SevenNet-l3i5 (machine-learned potential) gives InSiO$_{3}$ (P$\bar{3}$1m) a volume of 14.1 Å³/atom.
PBEsol gives Z phase (NbCrN) ((100) biaxial strain, ε = +0.8%) a volume of 11.0 Å³/atom. Experimentally, unstrained NbCrN (P4/nmm) has a volume of 11.36 Å³/atom (diffraction).
MS1 predicts that PuIn2 (Cmmm) (remark: not the ground state) has a calculated band gap of 0.00 eV.
HSE06 predicts that Ba$_{3}$Sr$_{2}$CdO$_{6}$ (C2) has a volume of 18.6 Å³/atom.
OFR2 predicts that UIr$_{3}$B$_{2}$ (P6/mmm) (+0.5% axial strain in the [0001] direction) has a net moment of 0.33 μB/atom.
HSE06 gives NaCdI3 (R-3) (-2% biaxial strain in the (0001) plane) a calculated band gap of 3.31 eV.
PBEsol gives Ca$_{2}$PN$_{3}$ (Cmce) a mean electron mass of 0.59 m_e.
LDA gives CoPt (P$\bar{3}$m1) (remark: doubtful: it includes the strain energy of another functional's geometry) an energy of formation of 0.04 eV/atom. In the lab, CoPt (P4/mmm) shows a formation enthalpy of -26.8 kJ/mol (ordered).
PBEsol+DMFT gives Fe$_{5}$Pb (P$\bar{3}$m1) a largest lasting moment of a d shell in the paramagnet of 2.384 μB and a largest instantaneous moment of a d shell of 2.653 μB.
r²SCAN predicts that AgRu$_{2}$Al$_{3}$In (Amm2) (under biaxial strain of +3.6% in the (001) plane, other dimensions fixed) has a density of states within about 0.4 eV of the Fermi level of 0.403 states/eV per atom, an energy relative to the unstrained cell of 35.74 meV/atom and a mean in-plane stress, positive in tension of 9.454 GPa.
HSE06 gives Bi$_{2}$ScS$_{4}$I (C2/m) a calculated smallest direct gap of 2.480 eV.
r²SCAN predicts that Zr3Co2Ga3 (P-62m) has a density of 7.501 g/cm³, a mean distance to the nearest neighbour of 2.645 Å, a lattice constant a of 6.830 Å, a lattice constant c of 3.292 Å and a mean distance from the Ga site to its 12 nearest neighbours of 2.932 Å.